{"formula": "BaGdAgSe3", "sg": "Cmcm", "xc": "r2SCAN+rVV10", "theoretical bandgap energy [eV]": 1.66}
{"formula": "V2WSe6", "sg": "C2/m", "xc": "HSE06", "theoretical bandgap energy [eV]": 0.00}
{"formula": "PtB", "sg": "R-3m", "xc": "r2SCAN", "theoretical bandgap energy [eV]": 0.00}
{"formula": "lithium tetrafluoroantimonate(III)", "sg": "P213", "xc": "HSE06", "theoretical bandgap energy [eV]": 6.68}
{"formula": "LaYUO6", "sg": "P-31c", "xc": "r2SCAN", "theoretical bandgap energy [eV]": 2.42}
{"formula": "LaAuAl", "sg": "Pnma", "xc": "r2SCAN", "theoretical bandgap energy [eV]": 0.00}
{"formula": "ZnIn2Te2S2", "sg": "P1", "xc": "r2SCAN+rVV10", "theoretical bandgap energy [eV]": 1.38}
{"formula": "scheelite-type thulium orthovanadate", "xc": "r2SCAN", "remark": "4f levels left out", "theoretical bandgap energy [eV]": 3.01, "measured": "TmVO4 (I41/amd): band gap = 3.7 eV (optical measurement)"}
{"formula": "K2BrF8", "sg": "C2/m", "xc": "HSE06", "theoretical bandgap energy [eV]": 3.92}
{"formula": "CaAgScSe3", "sg": "P21/m", "xc": "r2SCAN", "theoretical bandgap energy [eV]": 0.80}
{"formula": "Na4MgGe2S6", "sg": "C2", "xc": "HSE06", "theoretical bandgap energy [eV]": 3.63}
{"formula": "NaLiMn(CO3)(PO4)", "sg": "P21", "xc": "r2SCAN+U", "theoretical bandgap energy [eV]": 1.26}
{"formula": "K2GeOS2", "sg": "C2/m", "xc": "HSE06", "theoretical bandgap energy [eV]": 4.13}
{"formula": "SrZn2P2", "sg": "P-3m1", "xc": "HSE06", "theoretical bandgap energy [eV]": 1.47, "measured": "optical gap = 1.7 eV (an indirect gap, at an unstated temperature, from a diffuse-reflectance Tauc plot, on a powder)"}
{"formula": "C13H17NO2S", "sg": "P-1", "xc": "HSE06", "theoretical bandgap energy [eV]": 4.15}
{"formula": "Na6TiBr8", "sg": "R-3m", "xc": "HSE06", "theoretical bandgap energy [eV]": 2.87}